Simulation summary

According to Boltzmann equation in the hybrid HSE06, Ta2Zr2HfO11 [C2, #5] (temperature: 300) has a HSE06-BTE ⟨κl⟩ at 300 K of 8.39 W/(m·K), a lowest directional lattice thermal conductivity at 300 K from the Boltzmann transport equation with HSE06 of 2.58 W/(m·K), an anisotropy factor κ_lat(max)/κ_lat(min) at T = 300 K from the BTE with the HSE06 hybrid functional of 4.45, a mean ratio of phonon linewidth to phonon frequency at 300 K from the Boltzmann equation with HSE06 force constants of 1.98 % and a proportion of lattice thermal conductivity due to interband phonon tunnelling at 300 K (Boltzmann transport, HSE06) of 6.67 %.

At the Boltzmann equation in the hybrid HSE06 level, Al2MgSiP4 [Pmn21, #31] (temperature: 300, grain: 20) shows a HSE06-BTE ⟨κl⟩ at 300 K of 34.77 W/(m·K), a lowest directional lattice thermal conductivity at 300 K from the Boltzmann transport equation with HSE06 of 34.61 W/(m·K), an anisotropy factor κ_lat(max)/κ_lat(min) at T = 300 K from the BTE with the HSE06 hybrid functional of 1.01, a mean ratio of phonon linewidth to phonon frequency at 300 K from the Boltzmann equation with HSE06 force constants of 0.46 %, a proportion of lattice thermal conductivity due to interband phonon tunnelling at 300 K (Boltzmann transport, HSE06) of 0.50 % and a directionally averaged HSE06 κL at 300 K with 20 nm grains of 6 W/(m·K).

At the Boltzmann equation in the hybrid HSE06 level, rock-salt MgS [Fm-3m] (temperature: 300) shows a HSE06-BTE ⟨κl⟩ at 300 K of 15.76 W/(m·K), a lowest directional lattice thermal conductivity at 300 K from the Boltzmann transport equation with HSE06 of 15.76 W/(m·K), an anisotropy factor κ_lat(max)/κ_lat(min) at T = 300 K from the BTE with the HSE06 hybrid functional of 1.00, a mean ratio of phonon linewidth to phonon frequency at 300 K from the Boltzmann equation with HSE06 force constants of 1.48 % and a proportion of lattice thermal conductivity due to interband phonon tunnelling at 300 K (Boltzmann transport, HSE06) of 1.33 %.

At the Boltzmann equation in the hybrid HSE06 level, Al2SiO5 [Pnnm] (temperature: 300) shows a HSE06-BTE ⟨κl⟩ at 300 K of 10.03 W/(m·K), a smallest principal value of the lattice thermal conductivity tensor at 300 K (HSE06) of 6.70 W/(m·K), an anisotropy factor κ_lat(max)/κ_lat(min) at T = 300 K from the BTE with the HSE06 hybrid functional of 1.93, a mean ratio of phonon linewidth to phonon frequency at 300 K from the Boltzmann equation with HSE06 force constants of 2.23 % and a proportion of lattice thermal conductivity due to interband phonon tunnelling at 300 K (Boltzmann transport, HSE06) of 8.66 %. When Al2SiO5 (Pnnm) is measured, the thermal conductivity is 7.58 W/(m K) (andalusite, 293 K).

According to Boltzmann equation in the hybrid HSE06, TiGeO4 [Cmmm, #65] (temperature: 300, grain: 20) has a HSE06-BTE ⟨κl⟩ at 300 K of 18.79 W/(m·K), a lowest directional lattice thermal conductivity at 300 K from the Boltzmann transport equation with HSE06 of 13.49 W/(m·K), an anisotropy factor κ_lat(max)/κ_lat(min) at T = 300 K from the BTE with the HSE06 hybrid functional of 2.01, a mean ratio of phonon linewidth to phonon frequency at 300 K from the Boltzmann equation with HSE06 force constants of 2.45 %, a proportion of lattice thermal conductivity due to interband phonon tunnelling at 300 K (Boltzmann transport, HSE06) of 2.62 % and a directionally averaged HSE06 κL at 300 K with 20 nm grains of 8.4 W/(m·K).

At the Boltzmann equation in the hybrid HSE06 level, WYB4 [Pbam, #55] (temperature: 300) shows a HSE06-BTE ⟨κl⟩ at 300 K of 48.39 W/(m·K), a lowest directional lattice thermal conductivity at 300 K from the Boltzmann transport equation with HSE06 of 38.93 W/(m·K), an anisotropy factor κ_lat(max)/κ_lat(min) at T = 300 K from the BTE with the HSE06 hybrid functional of 1.62, a mean ratio of phonon linewidth to phonon frequency at 300 K from the Boltzmann equation with HSE06 force constants of 0.34 % and a proportion of lattice thermal conductivity due to interband phonon tunnelling at 300 K (Boltzmann transport, HSE06) of 0.49 %.

At the Boltzmann equation in the hybrid HSE06 level, Na2LaAgB2O6 [P21/c, #14] (temperature: 300) shows a HSE06-BTE ⟨κl⟩ at 300 K of 0.86 W/(m·K), a lowest directional lattice thermal conductivity at 300 K from the Boltzmann transport equation with HSE06 of 0.74 W/(m·K), an anisotropy factor κ_lat(max)/κ_lat(min) at T = 300 K from the BTE with the HSE06 hybrid functional of 1.27, a mean ratio of phonon linewidth to phonon frequency at 300 K from the Boltzmann equation with HSE06 force constants of 6.38 % and a proportion of lattice thermal conductivity due to interband phonon tunnelling at 300 K (Boltzmann transport, HSE06) of 51.23 %.

According to Boltzmann equation in the hybrid HSE06, VMgBiO5 [P21/c, #14] (temperature: 300) has a HSE06-BTE ⟨κl⟩ at 300 K of 2.39 W/(m·K), a lowest directional lattice thermal conductivity at 300 K from the Boltzmann transport equation with HSE06 of 2.09 W/(m·K), an anisotropy factor κ_lat(max)/κ_lat(min) at T = 300 K from the BTE with the HSE06 hybrid functional of 1.35, a mode-averaged phonon linewidth normalized by frequency at 300 K with the HSE06 hybrid functional of 3.4 % and a relative coherence contribution to the lattice thermal conductivity at 300 K (HSE06) of 19 %.

According to Boltzmann equation in the hybrid HSE06, delafossite cuprous ferrite [R-3m, #166] (temperature: 300) (remark: without scattering by spins) has a HSE06-BTE ⟨κl⟩ at 300 K of 23.92 W/(m·K), a lowest directional lattice thermal conductivity at 300 K from the Boltzmann transport equation with HSE06 of 17.89 W/(m·K) and an anisotropy factor κ_lat(max)/κ_lat(min) at T = 300 K from the BTE with the HSE06 hybrid functional of 2.01. Experimentally, it has a thermal conductivity of 8.6 W/(m K) (301 K).

According to Boltzmann equation in the hybrid HSE06+D3, Ge2SiAs [R-3m, #166] (temperature: 300) (remark: without scattering by electrons, k-mesh untested) has a HSE06-BTE ⟨κl⟩ at 300 K of 29.90 W/(m·K), a lowest directional lattice thermal conductivity at 300 K from the Boltzmann transport equation with HSE06 of 10.53 W/(m·K) and an anisotropy factor κ_lat(max)/κ_lat(min) at T = 300 K from the BTE with the HSE06 hybrid functional of 3.76.

At the Boltzmann equation in the hybrid HSE06 level, vanadium monoxide [Pmmn, #59] (temperature: 300) (remark: without scattering by spins) shows a HSE06-BTE ⟨κl⟩ at 300 K of 54.76 W/(m·K), a lowest directional lattice thermal conductivity at 300 K from the Boltzmann transport equation with HSE06 of 46.30 W/(m·K) and an anisotropy factor κ_lat(max)/κ_lat(min) at T = 300 K from the BTE with the HSE06 hybrid functional of 1.40.

According to Boltzmann equation in the hybrid HSE06, GaMg2AsN4 [I-4, #82] (temperature: 300) has a HSE06-BTE ⟨κl⟩ at 300 K of 56.46 W/(m·K), a smallest principal value of the lattice thermal conductivity tensor at 300 K (HSE06) of 54.7 W/(m·K), an anisotropy factor κ_lat(max)/κ_lat(min) at T = 300 K from the BTE with the HSE06 hybrid functional of 1.10, a mean ratio of phonon linewidth to phonon frequency at 300 K from the Boltzmann equation with HSE06 force constants of 0.43 % and a proportion of lattice thermal conductivity due to interband phonon tunnelling at 300 K (Boltzmann transport, HSE06) of 0.20 %.

At the Boltzmann equation in the hybrid HSE06 level, tetragonal yttrium oxychloride (temperature: 300) shows a HSE06-BTE ⟨κl⟩ at 300 K of 4.10 W/(m·K), a smallest principal value of the lattice thermal conductivity tensor at 300 K (HSE06) of 1.26 W/(m·K), a κL,max/κL,min (HSE06, 300 K) of 4.4, a mode-averaged phonon linewidth normalized by frequency at 300 K with the HSE06 hybrid functional of 3.7 % and a proportion of lattice thermal conductivity due to interband phonon tunnelling at 300 K (Boltzmann transport, HSE06) of 5.27 %.

According to Boltzmann equation in the hybrid HSE06, Sb2TeO8 [P21/c, #14] (temperature: 300) has a HSE06-BTE ⟨κl⟩ at 300 K of 18.81 W/(m·K), a smallest principal value of the lattice thermal conductivity tensor at 300 K (HSE06) of 13.5 W/(m·K), an anisotropy factor κ_lat(max)/κ_lat(min) at T = 300 K from the BTE with the HSE06 hybrid functional of 1.82, a mean ratio of phonon linewidth to phonon frequency at 300 K from the Boltzmann equation with HSE06 force constants of 1.05 % and a proportion of lattice thermal conductivity due to interband phonon tunnelling at 300 K (Boltzmann transport, HSE06) of 2.06 %.

At the Boltzmann equation in the hybrid HSE06 level, V2Be2ZnO8 [P-3, #147] (temperature: 300) shows a HSE06-BTE ⟨κl⟩ at 300 K of 6.06 W/(m·K), a smallest principal value of the lattice thermal conductivity tensor at 300 K (HSE06) of 5.20 W/(m·K), an anisotropy factor κ_lat(max)/κ_lat(min) at T = 300 K from the BTE with the HSE06 hybrid functional of 1.25, a mean ratio of phonon linewidth to phonon frequency at 300 K from the Boltzmann equation with HSE06 force constants of 1.87 % and a proportion of lattice thermal conductivity due to interband phonon tunnelling at 300 K (Boltzmann transport, HSE06) of 5.65 %.

According to Boltzmann equation in the hybrid HSE06, CsBaSb [P63/mmc] (temperature: 300) has a HSE06-BTE ⟨κl⟩ at 300 K of 0.67 W/(m·K), a lowest directional lattice thermal conductivity at 300 K from the Boltzmann transport equation with HSE06 of 0.66 W/(m·K), an anisotropy factor κ_lat(max)/κ_lat(min) at T = 300 K from the BTE with the HSE06 hybrid functional of 1.02, a mean ratio of phonon linewidth to phonon frequency at 300 K from the Boltzmann equation with HSE06 force constants of 7.20 % and a proportion of lattice thermal conductivity due to interband phonon tunnelling at 300 K (Boltzmann transport, HSE06) of 14.00 %.

At the Boltzmann equation in the hybrid HSE06 level, AlGa5Ba4O12Te [I-4, #82] (temperature: 300) shows a HSE06-BTE ⟨κl⟩ at 300 K of 1.72 W/(m·K), a lowest directional lattice thermal conductivity at 300 K from the Boltzmann transport equation with HSE06 of 1.71 W/(m·K), an anisotropy factor κ_lat(max)/κ_lat(min) at T = 300 K from the BTE with the HSE06 hybrid functional of 1.01, a mode-averaged phonon linewidth normalized by frequency at 300 K with the HSE06 hybrid functional of 3.6 % and a proportion of lattice thermal conductivity due to interband phonon tunnelling at 300 K (Boltzmann transport, HSE06) of 19.81 %.

According to Boltzmann equation in the hybrid HSE06, RhPtAgO4 [P2/m, #10] (temperature: 300) has a HSE06-BTE ⟨κl⟩ at 300 K of 56.64 W/(m·K), a smallest principal value of the lattice thermal conductivity tensor at 300 K (HSE06) of 20.63 W/(m·K), a κL,max/κL,min (HSE06, 300 K) of 4.2, a mode-averaged phonon linewidth normalized by frequency at 300 K with the HSE06 hybrid functional of 1.1 % and a proportion of lattice thermal conductivity due to interband phonon tunnelling at 300 K (Boltzmann transport, HSE06) of 0.00 %.

According to Boltzmann equation in the hybrid HSE06, Ge9Si [I-4, #82] (temperature: 300) has a HSE06-BTE ⟨κl⟩ at 300 K of 43.91 W/(m·K), a lowest directional lattice thermal conductivity at 300 K from the Boltzmann transport equation with HSE06 of 42.88 W/(m·K), an anisotropy factor κ_lat(max)/κ_lat(min) at T = 300 K from the BTE with the HSE06 hybrid functional of 1.04, a mean ratio of phonon linewidth to phonon frequency at 300 K from the Boltzmann equation with HSE06 force constants of 0.42 % and a proportion of lattice thermal conductivity due to interband phonon tunnelling at 300 K (Boltzmann transport, HSE06) of 0.31 %.

At the Boltzmann equation in the hybrid HSE06 level, BeCuF4 [C2/c, #15] (temperature: 300) (remark: without scattering by spins) shows a HSE06-BTE ⟨κl⟩ at 300 K of 3.14 W/(m·K), a smallest principal value of the lattice thermal conductivity tensor at 300 K (HSE06) of 1.26 W/(m·K) and a κL,max/κL,min (HSE06, 300 K) of 3.8.

According to Boltzmann equation in the hybrid HSE06, Cu2BaGeO4 [I41/acd, #142] (temperature: 300) has a HSE06-BTE ⟨κl⟩ at 300 K of 1.39 W/(m·K), a lowest directional lattice thermal conductivity at 300 K from the Boltzmann transport equation with HSE06 of 1.07 W/(m·K), an anisotropy factor κ_lat(max)/κ_lat(min) at T = 300 K from the BTE with the HSE06 hybrid functional of 1.92, a mean ratio of phonon linewidth to phonon frequency at 300 K from the Boltzmann equation with HSE06 force constants of 4.22 % and a proportion of lattice thermal conductivity due to interband phonon tunnelling at 300 K (Boltzmann transport, HSE06) of 35.05 %.

At the Boltzmann equation in the hybrid HSE06 level, Ca3WO6 [P21/c] (temperature: 300) shows a HSE06-BTE ⟨κl⟩ at 300 K of 2.38 W/(m·K), a lowest directional lattice thermal conductivity at 300 K from the Boltzmann transport equation with HSE06 of 2.33 W/(m·K), an anisotropy factor κ_lat(max)/κ_lat(min) at T = 300 K from the BTE with the HSE06 hybrid functional of 1.07, a mean ratio of phonon linewidth to phonon frequency at 300 K from the Boltzmann equation with HSE06 force constants of 4.45 % and a proportion of lattice thermal conductivity due to interband phonon tunnelling at 300 K (Boltzmann transport, HSE06) of 27.01 %.

At the Boltzmann equation in the hybrid HSE06 level, SnGaCsTe4 [P4/n, #85] (temperature: 300) (remark: relaxed again into space group P4/nbm, with a volume 13% larger than its try's) shows a HSE06-BTE ⟨κl⟩ at 300 K of 0.67 W/(m·K), a lowest directional lattice thermal conductivity at 300 K from the Boltzmann transport equation with HSE06 of 0.21 W/(m·K), an anisotropy factor κ_lat(max)/κ_lat(min) at T = 300 K from the BTE with the HSE06 hybrid functional of 7.37, a mean ratio of phonon linewidth to phonon frequency at 300 K from the Boltzmann equation with HSE06 force constants of 5.37 % and a proportion of lattice thermal conductivity due to interband phonon tunnelling at 300 K (Boltzmann transport, HSE06) of 12.45 %.

At the Boltzmann equation in the hybrid HSE06+D3 level, Al2TeS4 [I4/m, #87] (temperature: 300) shows a HSE06-BTE ⟨κl⟩ at 300 K of 7.15 W/(m·K), a lowest directional lattice thermal conductivity at 300 K from the Boltzmann transport equation with HSE06 of 6.19 W/(m·K), an anisotropy factor κ_lat(max)/κ_lat(min) at T = 300 K from the BTE with the HSE06 hybrid functional of 1.46, a mean ratio of phonon linewidth to phonon frequency at 300 K from the Boltzmann equation with HSE06 force constants of 1.63 % and a proportion of lattice thermal conductivity due to interband phonon tunnelling at 300 K (Boltzmann transport, HSE06) of 1.83 %.